Sr2Pt(OH)2S2 (C2/m) by HSE06 -> calculated direct gap Eg^dir 2.67 eV, theoretical density 4.78 g/cc, energy above the convex hull of competing phases 64 meV/atom
VSi₂O₆ (P-1) by HSE06 -> calculated direct gap Eg^dir 2.90 eV
TbGeSe₃ (P2₁/c) by r²SCAN+D4 (remark: 4f levels left out) -> calculated direct gap Eg^dir 0.59 eV
2H-MoS2 (P63/mmc) by HSE06 -> calculated direct gap Eg^dir 2.11 eV, calculated electronic band gap Eg with SOC included 1.41 eV
NaGaSi₂O₆ (Pbca) by BEEF-vdW -> calculated direct gap Eg^dir 4.18 eV
hafnium pyroarsenate (Pa-3) by HSE06 -> calculated direct gap Eg^dir 6.02 eV, calculated electronic band gap Eg with SOC included 5.98 eV
orthorhombic SiP2 (Pnma) by HSE06 -> calculated direct gap Eg^dir 2.15 eV, theoretical density 2.23 g/cc; vs lab value: smallest direct gap = 2.26 eV (orthorhombic layered, polarisation-resolved reflectance contrast)
ThMo6S8 (R-3) by HSE06 -> calculated direct gap Eg^dir 1.56 eV, calculated electronic band gap Eg with SOC included 1.36 eV